DFT results

PBE+D3(BJ) gives chromium(II) fluoride (CrF<sub>2</sub>) in P2<sub>1</sub>/c, No. 14 (+1.2% (100) biaxial strain) a maximum atom-resolved spin moment of 3.067 μ_B, a strain energy per atom of 0.942 meV atom⁻¹ and a mean in-plane stress (negative in compression) of 1.077 GPa. Measurements on CrF2 (P21/c) find an ordered moment of 3.6 μB (for Cr, give or take 0.2, at 1.9 K, by neutron diffraction, on a powder). DFT (r2SCAN) gives Ag<sub>6</sub>Na<sub>8</sub>Ni<sub>2</sub>O<sub>9</sub> in P-3, No. 147 a maximum atom-resolved spin moment of 1.640 μ_B. DFT (PBEsol) gives protactinium tetrabromide (PaBr<sub>4</sub>) in I4<sub>1</sub>/amd, No. 141 a maximum atom-resolved spin moment of 0.922 μ_B. PBE+U gives GdLaCu2Ge4 in Immm a maximum atom-resolved spin moment of 6.910 μ_B. DFT (r2SCAN) predicts that Na<sub>2</sub>Ni<sub>2</sub>O<sub>3</sub> in P2<sub>1</sub>/c, No. 14 has a maximum atom-resolved spin moment of 1.550 μ_B. r2SCANh predicts that FeHO<sub>2</sub> in P-1, No. 2 (under 6 GPa) has a maximum atom-resolved spin moment of 4.118 μ_B. In the lab, FeHO2 (Pnma) shows an ordered moment of 3.64 μB (for Fe, at 65 K, by neutron diffraction, on a powder). PBE+U gives CrF<sub>7</sub>SnTl in Cmcm, No. 63 a maximum atom-resolved spin moment of 3.770 μ_B. PBE+U predicts that lithium tetrafluoronickelate(II) (Li<sub>2</sub>NiF<sub>4</sub>) in Imma, No. 74 has a maximum atom-resolved spin moment of 1.830 μ_B. PBE+U predicts that CoF<sub>6</sub>Tl<sub>3</sub> in I4/mmm, No. 139 has a maximum atom-resolved spin moment of 3.240 μ_B. DFT (r2SCAN) gives Ge<sub>2</sub>Ni<sub>2</sub>O<sub>7</sub> in C2/m, No. 12 a maximum atom-resolved spin moment of 1.140 μ_B. DFT (PBE) gives As<sub>2</sub>Cl<sub>12</sub>Cs<sub>4</sub>Mn in R-3m, No. 166 a maximum atom-resolved spin moment of 4.220 μ_B and a hole effective mass m<sub>h</sub>* harmonically averaged over directions of 1.361 m_0. r2SCAN+rVV10 gives β-MnO2 in P42/mnm a maximum atom-resolved spin moment of 2.692 μ_B. As measured, it has an ordered moment of 2.34 μB (rutile, for Mn, neutron scattering). RPBE predicts that a sheet of CrSiTe3 has a maximum atom-resolved spin moment of 2.832 μ_B. HSE03 gives F<sub>4</sub>KNaNi in I4mm, No. 107 a maximum atom-resolved spin moment of 1.796 μ_B. DFT (r2SCAN) gives iron oxyfluoride (FeOF) in P4<sub>2</sub>/m, No. 84 a maximum atom-resolved spin moment of 4.050 μ_B. Experimentally, FeOF (tetragonal, P42/mnm) has an ordered moment of 4.8 μB (for Fe, neutron diffraction). DFT (r2SCAN) gives Br<sub>4</sub>CuNaRb in I-4m2, No. 119 a maximum atom-resolved spin moment of 0.495 μ_B. hybrid DFT (HSE06) predicts that a 2D sheet of nickel bromide (NiBr<sub>2</sub>) has a maximum atom-resolved spin moment of 1.566 μ_B. DFT (r2SCAN) gives Al<sub>5</sub>Co<sub>2</sub>Cu<sub>3</sub> in P4/mmm, No. 123 a maximum atom-resolved spin moment of 0.696 μ_B. DFT (PBE) gives HfO<sub>8</sub>Ti<sub>2</sub>V in P2, No. 3 (uniaxial strain ε = -1% along [010]) a maximum atom-resolved spin moment of 0.884 μ_B. PBE+U predicts that Mn<sub>2</sub>O<sub>5</sub>Sr<sub>2</sub> in Pbam, No. 55 (+1.5% (010) biaxial strain) (remark: not the ground state) has a maximum atom-resolved spin moment of 3.823 μ_B. Experiment gives unstrained Mn2O5Sr2 (Pbam) an ordered moment of 3.44 μB (for Mn, 20 K, neutron powder diffraction). PBE+U predicts that Ge<sub>2</sub>K<sub>2</sub>NiO<sub>6</sub> in C222<sub>1</sub>, No. 20 has a maximum atom-resolved spin moment of 1.780 μ_B. DFT (r2SCAN) predicts that Co3InAlO6 in Cm has a maximum atom-resolved spin moment of 2.600 μ_B. DFT (LDA) predicts that Co3Ni2Cu3Al8 in Pmm2 (remark: doubtful: the smearing may have much effect on the result) has a maximum atom-resolved spin moment of 0.000 μ_B. PBE+U predicts that La2FeNiO6 in P21/c has a maximum atom-resolved spin moment of 4.070 μ_B. PBE+U gives NiO<sub>8</sub>Ta<sub>2</sub>Zr in P2, No. 3 a maximum atom-resolved spin moment of 1.810 μ_B. DFT (PBEsol) predicts that manganese orthotellurate (Mn<sub>3</sub>TeO<sub>6</sub>) in R-3, No. 148 (remark: not the ground state) has a maximum atom-resolved spin moment of 4.431 μ_B. DFT (r2SCAN) gives BaCo<sub>2</sub>LaO<sub>6</sub> in P4/mmm, No. 123 (ferromagnetic (001) planes stacked antiferromagnetically) (remark: doubtful) a maximum atom-resolved spin moment of 1.870 μ_B. hybrid DFT (HSE06) predicts that Cr<sub>2</sub>I<sub>2</sub>OTe in Pmm2, No. 25 has a maximum atom-resolved spin moment of 3.461 μ_B. PBE+U gives CoF<sub>9</sub>RbZn<sub>3</sub> in P1, No. 1 a maximum atom-resolved spin moment of 2.800 μ_B. DFT (LDA) gives AlCo<sub>2</sub>Mo in Fm-3m, No. 225 a maximum atom-resolved spin moment of 0.814 μ_B. LAK predicts that CoMgO<sub>2</sub> in Pmn2<sub>1</sub>, No. 31 has a maximum atom-resolved spin moment of 2.638 μ_B. PBE+U gives FeO<sub>3</sub>Sb in R3c, No. 161 (shear strain of +2.25% between the [11-20] and [0001] directions) a maximum atom-resolved spin moment of 4.181 μ_B.